Computed values

PET-OMAD-S (machine-learned potential) run on B2NP (P3m1) finished: lowest optical-branch frequency at the BZ center (negative for an imaginary mode) = 266.5 cm^-1
r²SCAN run on omega-Ti, -0.75% strain applied along the [0001] axis finished: lowest optical-branch frequency at the BZ center (negative for an imaginary mode) = 151.7 cm^-1
LDA (VWN) run on Cu₃V (Pm3̄m) finished: net magnetization = 0.73 μB per atom
DFT-LDA run on TiRhCo2 (I4/mmm), at 4.5 GPa finished: calculated Eg = 0.00 eV
GGA-PBEsol run on IrNbTa₂ (Fm3̄m) finished: V/N = 16.4 Å^3/atom
HSEsol run on MoGe (Pm-3m) (remark: doubtful) finished: mean Fermi speed = 5.201 10⁵ m/s
r²SCAN run on CdLiBO₃ (P1̄) finished: E_f = -2.15 eV/atom
HSE run on WNb₂CN₂ (Amm2), sheared by +4.5% between the [010] and [001] axes finished: calculated Eg = 0.00 eV
SevenNet-l3i5 (machine-learned potential) run on PtCu₄ (C2/m) finished: lowest optical-branch frequency at the BZ center (negative for an imaginary mode) = 115.5 cm^-1
r²SCAN run on SbAlO3 (Pm-3m) finished: theoretical density = 6.321 g/cm³, mean nearest-neighbour distance = 2.017 Å, a = 3.725 Å, avg. NN distance at the Sb site (12 neighbors) = 2.634 Å
PET-OMAD-S+D3(BJ) (machine-learned potential) run on Tl₂MgSe₄ (R3̄m), in the MgIn₂Se₄ lattice finished: lowest optical-branch frequency at the BZ center (negative for an imaginary mode) = 19.83 cm^-1
PET-OMat-S (machine-learned potential) run on NiPtFe (I4mm), biaxially strained by +1.6% in the (110) plane finished: E(ε) − E(0) = 4.377 meV per atom, ⟨σ∥⟩ (tension positive) = 3.274 GPa
vdW-DF-cx run on Al₅Hf (Cmmm), -1% strain applied along the [001] axis finished: V/N = 16.8 Å^3/atom
HISS run on Sr₂CN₂F₂ (P3̄m1), +0.5% strain applied along the [11̄00] axis finished: lowest optical-branch frequency at the BZ center (negative for an imaginary mode) = 74.09 cm^-1
vdW-DF3-opt2 run on GaAl2P3 (Imm2), at 8 GPa finished: V/N = 19.0 Å^3/atom
HSE run on VTe₂ (P6̄m2), +2% (0001) biaxial strain, out-of-plane dimension fixed finished: maximum site-projected spin moment = 1.505 Bohr magnetons
DFT-LDA run on rhombohedral BiBaO₃, biaxially strained by +2.25% in the (112̄0) plane finished: V/N = 16.5 Å^3/atom [expt.: unstrained BiBaO3 (R-3): volume 16.58 Å³/atom (diffraction)]
optB86b-vdW run on Al₃MnTiHf₂ (P6mm), +2% strain applied along the [112̄0] axis finished: net magnetization = 0.16 μB per atom
PET-MAD-S 1.6+D3(BJ) (machine-learned potential) run on PbZn4Se2Te3 (R3m), on the lattice of CdZn4Se2Te3 (remark: without LO-TO splitting) finished: ω_max(Γ) = 247 cm^-1
GGA-PBEsol run on In₃MgBa (I4̄m2), biaxially strained by -1% in the (001) plane finished: V/N = 28.2 Å^3/atom
DFT-LDA run on In₂CuPd (Fm3̄m) finished: calculated Eg = 0.00 eV
GGA-PBEsol run on ordered Rb₀.₅Na₀.₅ZnSb (P3̄m1) (remark: without LO-TO splitting) finished: ω_max(Γ) = 210 cm^-1
DFT-LDA run on MgCaSi₃ (Pmn2₁) finished: E_f = -0.07 eV/atom
PET-OMat-S (machine-learned potential) run on TaNiTi2 (P4/mmm) finished: V/N = 15.6 Å^3/atom